First-principles data

Q: What does rigid-ion Morse (force field) give for Li4TiO4 (space group Cmcm) (+0.5% uniaxial strain along [001])?
A: The volume is 10.1 Å³ per atom.

Task: estimate the PBEsol result for tetragonal NaLaHf2O6 (space group I-42m).
Answer: volume 13.1 Å³ per atom

Task: estimate the PET-OMAD-S (machine-learned potential) result for monoclinic Pt3NiSi4 (space group Pm).
Answer: volume 14.1 Å³ per atom

Task: estimate the PBE result for rock-salt HgTe (space group Fm-3m).
Answer: volume 28.9 Å³ per atom
As measured, HgTe (F-43m) has a volume of 33.50 Å³/atom (diffraction).

Q: What does r2SCAN+SOC give for CsCl-type NbRu?
A: The volume is 15.8 Å³ per atom.
Measurements on it find a volume of 16.14 Å³/atom (diffraction).

Q: What does MACE-MPA-0 (machine-learned potential) give for CoCu (space group P3m1) (-0.75% biaxial strain in the (0001) plane)?
A: The volume is 11.3 Å³ per atom.

Task: estimate the PBE result for InGaPAs (space group P3m1) (-3% uniaxial strain along [0001]).
Answer: volume 24.6 Å³ per atom

Q: What does PBE give for wurtzite ZnS (space group P63mc) (-1.2% biaxial strain in the (0001) plane)?
A: The volume is 19.9 Å³ per atom.
When unstrained ZnS (P63mc) is measured, the volume is 19.81 Å³/atom (diffraction).

Q: What does PBEsol give for monoclinic CoNiGeSi (space group P21) ((001) in-plane biaxial strain of -1%)?
A: The volume is 11.4 Å³ per atom.

Task: estimate the rev-vdW-DF2 result for rhombohedral ordered Ge0.2Si0.8C (space group R3m) (under 0.5 GPa).
Answer: volume 11.7 Å³ per atom

Q: What does SCAN give for orthorhombic ordered PtPdGe0.5Sn0.5 (space group Pmmm)?
A: The volume is 17.5 Å³ per atom.

Q: What does PBE give for rhombohedral ordered AlP0.5Sb0.5 (space group R3m) (ε_[0001] = -2%, uniaxial)?
A: The volume is 25.0 Å³ per atom.

Q: What does MACE-MPA-0 (machine-learned potential) give for monoclinic PbSi2Ge3 (space group Cm) ((100) in-plane biaxial strain of +2.25%)?
A: The volume is 25.1 Å³ per atom.

Q: What does PBEsol give for Ag5CuSn2 (space group Pm) (-1% uniaxial strain along [100])?
A: The volume is 17.4 Å³ per atom.

Q: What does PET-MAD-S 1.6 (machine-learned potential) give for hexagonal KSr2AsCl2 (space group P-6m2)?
A: The volume is 31.7 Å³ per atom.

Task: estimate the AM05 result for ThCr2Si2-type LaCo2P2 (AFM, alternating (001) planes).
Answer: volume 15.3 Å³ per atom

Q: What does LDA give for orthorhombic KNbO3 (space group Amm2)?
A: The volume is 12.4 Å³ per atom.
When KNbO3 (Amm2) is measured, the volume is 12.94 Å³/atom (diffraction).

Task: estimate the PET-OMAD-S (machine-learned potential) result for tetragonal TaTe4 (space group P4/mcc).
Answer: volume 28.8 Å³ per atom
Experiment gives TaTe4 (P4cc) a volume of 28.89 Å³/atom (diffraction).

Task: estimate the LDA result for rhombohedral ordered CdS0.8Te0.2 (space group R-3m).
Answer: volume 20.9 Å³ per atom

Q: What does PBE+D3(BJ) give for NbPBr (space group P-6m2) (+0.75% biaxial strain in the (0001) plane)?
A: The volume is 19.5 Å³ per atom.

Q: What does PET-MAD-S 1.6 (machine-learned potential) give for rhombohedral ordered Ga2Sb0.5P2As0.5 (space group R3m)?
A: The volume is 22.6 Å³ per atom.

Task: estimate the TPSS result for tetragonal ordered Mg0.5Zn0.5S (space group P-4m2).
Answer: volume 21.3 Å³ per atom

Q: What does PBEsol give for HfTaSi4 (space group P2/c)?
A: The volume is 15.0 Å³ per atom.

Task: estimate the r²SCAN result for hexagonal RbNaBeF4 (space group P63).
Answer: volume 16.2 Å³ per atom

Q: What does MACE-MPA-0 (machine-learned potential) give for rhombohedral ScAlO3 (space group R3c)?
A: The volume is 10.0 Å³ per atom.
Measurements on ScAlO3 (Pnma) find a volume of 9.30 Å³/atom (293 K, diffraction).

Task: estimate the PBE result for hexagonal K4PCl (space group P-6m2).
Answer: volume 33.1 Å³ per atom

Q: What does PBEsol give for SnSiC2 (space group P63mc) (-0.75% uniaxial strain along [11-20])?
A: The volume is 13.0 Å³ per atom.

Q: What does MEAM (force field) give for tetragonal FeCo2Ni (space group P4/mmm) (ε_[100] = +2%, uniaxial)?
A: The volume is 11.3 Å³ per atom.

Task: estimate the LDA result for cubic LiMn2S4 (space group Fd-3m).
Answer: volume 15.7 Å³ per atom

Q: What does PBEsol give for AuCu3-type YSn3?
A: The volume is 25.0 Å³ per atom.

Q: What does r²SCAN give for zinc-blende ZnSe (space group F-43m) (+3% biaxial strain in the (001) plane)?
A: The volume is 23.1 Å³ per atom.
Measurements on unstrained ZnSe (F-43m) find a volume of 22.55 Å³/atom (diffraction).

Q: What does PET-OMat-S+D3(BJ) (machine-learned potential) give for hexagonal ordered W0.25Mo0.75S1.5Se0.5 (space group P-6m2)?
A: The volume is 18.1 Å³ per atom.